Calculated properties

compound  symmetry  case  theory  remark  result  experiment
LiSe3S5  P1  -  rVV10  -  enthalpy of formation -0.20 eV atom⁻¹  -
W2Co3Al  Cmmm  -  DFT (LDA)  -  DOS within ~0.2 eV of EF 0.748 states/eV per atom  -
delafossite ScCuO2  R-3m  -  vdW-DF3-opt1  -  cell volume per atom 12.6 Å^3/atom  volume = 12.75 Å³/atom (diffraction)
Zr2InS  R3m  -  DFT-r2SCAN  -  ρab (phonon-limited, 300 K) 36.53 μΩ cm; 300 K lattice-scattering resistivity along c 121.3 μΩ cm; electron-phonon coupling strength λ 0.518; mean free path of electrons at 300 K 3.759 nm  -
Zr8LiPdAg2  I4/mmm  -  DFT-PBEsol  -  DOS within ~0.4 eV of EF 0.746 states/eV per atom; Hill shear modulus 37.80 GPa; modulus of elasticity (Hill average) 101.4 GPa; ω_max(Γ) of the simulation cell 411.2 cm^-1; mixing energy relative to Zr4PdAg and Zr4LiAg in the P4/mmm structure -10.73 meV per atom; ν_VRH 0.341  -
Rb3Cr3TeS5  Cm  -  DFT-HSE06  -  magnetic moment per atom 0.75 μB per atom  -
Ta2W3Mo4  P-3m1  -  DFT-PBEsol  without LO-TO splitting  highest Γ-point phonon frequency 252 cm^-1  -
Hf2VRu  P4/mmm  -  WC  not the ground state  magnetic moment per atom 0.31 μB per atom  -
Ga2Ge2O7  C2/m  -  DFT-r2SCAN  -  average nearest-neighbor distance at the 6-coordinate Ga site 2.015 Å  -
AgAlS2  P42/m  -  DFT-HSE06  without LO-TO splitting  highest Γ-point phonon frequency 521 cm^-1  -
AlIn3N2PAs  P1  uniaxial strain ∥ [001]: -2%  r2SCAN+D3(BJ)-ATM  -  cell volume per atom 18.6 Å^3/atom  -
ordered Na0.5Rb0.5BiO2  C2  -  DFT-PBEsol  -  lowest Γ-point phonon frequency excluding acoustic modes (imaginary reported as negative) 59.15 cm^-1; average ε∞ 4.132; orientationally averaged refractive index in the long-wavelength limit 2.033  -